KLu3F10 (P63mc): theory against experiment

Volume: lab: 13.16 Å³/atom (293 K, diffraction) | calculated: r²SCAN 13.03 Å³/atom